Simulation summary

| Crystal | Symmetry | System | measured | Theory | Remark | Result |
|---|---|---|---|---|---|---|
| 6R-TaSe2 | R3m | Te substituting for Se (site 1 of 4), 1 in 16 | - | r²SCAN | doubtful: the cells may differ in a second way, such as a distortion that only some of them made, so their differences needn't come from the stated change | DOS within ~0.4 eV of E_F 0.496 states/eV per atom |
| Rh3Ni | Pm-3m, cubic | - | - | HSE12s | - | DOS within ~0.4 eV of E_F 0.473 states/eV per atom; spin polarization ratio near the Fermi energy -55.94 %; largest local magnetic moment (spin contribution) 1.424 μ_B |
| Ta3Nb2Te4 | Cm, monoclinic | - | - | r²SCAN | doubtful: it relaxed to a cell whose proportions differ from the given one's by over 8% | DOS within ~0.4 eV of E_F 0.430 states/eV per atom; Voigt–Reuss–Hill shear modulus 32.02 GPa; polycrystalline Young's modulus (Hill) 81.43 GPa; highest zone-center phonon frequency of the computed cell 266.0 cm⁻¹; excess enthalpy over a mechanical mixture of I4/m Nb5Te4 and I4/m Ta5Te4 4.293 meV atom⁻¹; ν (Hill average) 0.272 |
| TbTiSi | P4/nmm, tetragonal | - | ordered moment 8.5 μB (for Tb, give or take 0.3, at 2 K, by neutron diffraction, on a powder) | r2SCAN+SOC | doubtful | DOS within ~0.4 eV of E_F 0.878 states/eV per atom; largest local magnetic moment (spin contribution) 6.000 μ_B; maximum absolute site-resolved orbital moment m_orb 0.377 μ_B |